We ran r²SCAN0 on Sc2InN3 in P-3m1 (at p = 4 GPa) and found that its calculated minimum vertical band gap is 4.332 eV. We ran AM05 on InGaSTe in Pm ((001) in-plane biaxial strain of -2%) and found that its calculated minimum vertical band gap is 0.973 eV. When AgAlS2 in P3m1 is calculated with MVS, the calculated minimum vertical band gap is 2.806 eV. Experiment gives AgAlS2 (I-42d) a band gap of 3.13 eV (single crystal, room-temperature gap). We ran vdW-DF3-opt2 on Sr2AlTaO6 in R-3 and found that its calculated minimum vertical band gap is 3.694 eV. We ran vdW-DF-C09 on VO2F in Imma (fixed TaO2F cell) and found that its calculated minimum vertical band gap is 0.164 eV. We ran HSEsol on GaAl2N3 in Immm and found that its calculated minimum vertical band gap is 4.202 eV. In the lab, GaAl2N3 (alloy, P63mc) shows a band gap of 4.87 eV (film, optical transmittance and reflectance). We ran DD-r²SCANH on CsLaTe2 in P63/mmc and found that its calculated minimum vertical band gap is 3.242 eV. When Tl2Na2TiTe4 in C222 (fixed Cs2Na2TiTe4 cell) is calculated with r2SCAN meta-GGA, the calculated minimum vertical band gap is 1.635 eV. When Mg2CdZn2Se5 in R3m is calculated with DD-RSH-CAM+SOC, the calculated minimum vertical band gap is 2.719 eV. We ran r²SCAN50 on GaBP2 in R3m ((0001) in-plane biaxial strain of +3%) and found that its calculated minimum vertical band gap is 4.034 eV. When half-Heusler YPdSb ((001) in-plane biaxial strain of -2.4%) is calculated with B3LYP, the calculated minimum vertical band gap is 1.685 eV. When Al2Se2Te in I41md is calculated with DD-r²SCANH, the calculated minimum vertical band gap is 3.958 eV. We ran DD-PBE0 on LiZrPtGa in F-43m ((001) in-plane biaxial strain of +4.5%) and found that its calculated minimum vertical band gap is 1.752 eV. When ScInS2 in R3m ((0001) in-plane biaxial strain of -3.6%) is calculated with WC (remark: doubtful: the gap is so narrow that the bands may be crossed or inverted), the calculated minimum vertical band gap is 1.338 eV. We ran DD-RSH-CAM on wurtzite BeO in P63mc ((10-10) in-plane biaxial strain of +2%) and found that its calculated minimum vertical band gap is 11.48 eV. When unstrained BeO (P63mc) is measured, the band gap is 10.6 eV. We ran SCAN on ScGa2AlN4 in R-3m (fixed ScIn2AlN4 cell) and found that its calculated minimum vertical band gap is 2.062 eV. We ran B1WC on MgCdO2 in R3m and found that its calculated minimum vertical band gap is 1.978 eV. When ScGaAlN3 in Imm2 (ε_[010] = -1.5%, uniaxial) is calculated with revPBE0, the calculated minimum vertical band gap is 4.108 eV. We ran r²SCAN+D3(BJ) on Fr4Na4Te3Se in I4mm (+3% uniaxial strain along [110]) and found that its calculated minimum vertical band gap is 2.285 eV. When YInSc2Al2N6 in Cm ([001], [010] shear strain component = +1.5%) is calculated with HSE06 hybrid DFT, the calculated minimum vertical band gap is 2.615 eV. We ran DD-PBE0 on Pb4SnTe5 in R-3m and found that its calculated minimum vertical band gap is 0.757 eV. When Pb0.8Sn0.2Te (alloy, Fm-3m) is measured, the band gap is 0.21 eV (300 K, p-type, near-surface region, from extrapolation of capacitance curve, electrolyte capacitance-voltage). When cubic perovskite CsYbCl3 in Pm-3m is calculated with PBEsol+SOC, the calculated minimum vertical band gap is 0.241 eV. We ran DD-r²SCANH on K3LuTa2O8 in P-3m1 (fixed K3LuV2O8 cell) and found that its calculated minimum vertical band gap is 7.758 eV. We ran r²SCAN+D3(BJ) on In5GaSe3S3 in P3m1 ((0001) in-plane biaxial strain of +1.5%) and found that its calculated minimum vertical band gap is 0.702 eV.